Simulation summary

Formula, Symmetry, Case, measured, Functional, Remark, Result
cubic ordered Ba0.5Sr0.5Hf0.5Zr0.5O3(210) surface, "F-43m, No. 216", -, -, DFT-r2SCAN, -, γ_surf 1.5 J/m^2
monoclinic Al2Fe3Ge, "C2/m, No. 12", -, -, r2SCAN+rVV10, -, ΔEf -0.1 eV per atom
orthorhombic O16Sn7V, "Immm, No. 71", -, -, r2SCANh, -, ΔEf -2.0 eV per atom
La10Pb3Sb3, P-62m, -, -, r2SCAN+rVV10, -, magnetic moment 0.4 μB/atom
tetragonal Ag4Al2Y, "I4/mmm, No. 139", neutral aluminum-site vacancy (V_Al), -, DFT-r2SCAN, -, net magnetic moment of the vacancy supercell relative to the pristine supercell 0.00 μ_B
tetragonal Cd2OSe, "I-42d, No. 122", silver at an interstitial site (Ag_i), -, "r2SCAN, against HSE06's band edges", -, "ionization energy of the deepest defect level, measured from the nearer band edge 0.15 eV"
monoclinic CaMg15Nb32O96, "C2, No. 5", -, -, DFT-r2SCAN, -, crystal density 4.95 g/cm3; formation energy ΔEcp relative to the most competing phases 4 meV atom⁻¹; energy of cohesion 6.51 eV per atom
defect chalcopyrite magnesium gallium selenide, -, -, -, DFT-r2SCAN, -, ΔEf -0.9 eV per atom
monoclinic Ca8O38PTa11, "P2, No. 3", -, -, r2SCANh, -, magnetic moment 0.0 μB/atom
tetragonal HfPt9Zr2, "P4/mmm, No. 123", -, -, DFT-r2SCAN, -, G-modulus 114 GPa; tensile modulus 296 GPa
hexagonal HgMoN2(10-10) surface, "P6_3/mmc, No. 194", -, -, r2SCAN+rVV10, perhaps lowered by a distortion, γ_surf 2.0 J/m^2
monoclinic ditellurium pentoxide (Te2O5), "P2_1, No. 4", -, -, G0W0 from r2SCAN, -, quasi-particle gap from single-shot GW 3.89 eV
orthorhombic Fe5Ni3(110) surface, "Cmmm, No. 65", -, -, RPBE, -, γ_surf 2.0 J/m^2
orthorhombic O3ScV, "Ibca, No. 73", "ion: Cu, by: interstitial, directions: 1", -, "a search for hops corrected in HSE06 (with a learned potential, which alone relaxed some or all structures)", -, copper interstitial migration energy along the most favorable pathway (HSE06) 0.308 eV
rhombohedral MgNi8Zr3(11-20) surface, "R3m, No. 160", ISPIN = 1, -, DFT-r2SCAN, -, workfunction 4.1 eV
cubic Co3Li2NbO8, "P4_332, No. 212", -, -, r2SCAN+rVV10, -, magnetic moment 0.0 μB/atom
tetragonal In4SbTe3, "I4/mmm, No. 139", -, -, r2SCAN+rVV10, -, G-modulus 23 GPa; tensile modulus 61 GPa
cubic AuOsSc2(331) surface, "Fm-3m, No. 225", -, -, r2SCAN+rVV10, -, workfunction 3.8 eV
monoclinic tristrontium aluminate (Sr3Al2O6), "C2/c, No. 15", (20-1) slab, -, DFT-r2SCAN, -, γ_surf 1.1 J/m^2
orthorhombic Fe3O8Zr, "Immm, No. 71", -, -, DFT-r2SCAN, -, calculated bandgap 0.4 eV
monoclinic CuSi2Zr2(112) surface, "C2/m, No. 12", -, -, r2SCAN+rVV10, -, workfunction 4.4 eV
tetragonal strontium gallium tantalate (Sr2GaTaO6), "I4/m, No. 87", -, "volume = 12.27 Å³/atom (298 K, diffraction)", r2SCAN+rVV10, -, average volume per atom 12 Å3/atom
rhombohedral Fe7Ge3, "R-3m, No. 166", -, -, r2SCAN+rVV10, -, average volume per atom 12 Å3/atom
rhombohedral CdInSbTe, "R3m, No. 160", -, -, DFT-HSE06, -, HSE06 hole complexity factor 1.2; HSE06 hole effective mass along the lightest direction 0.17 m_e; HSE06 hole effective mass along the heaviest direction 0.86 m_e; minimum same-k energy spacing between the topmost valence band and the next near the valence band maximum in HSE06 0.09 eV; assured HSE06 complexity factor for holes 1.2; assured DOS mass md* for holes from HSE06 0.26 m_e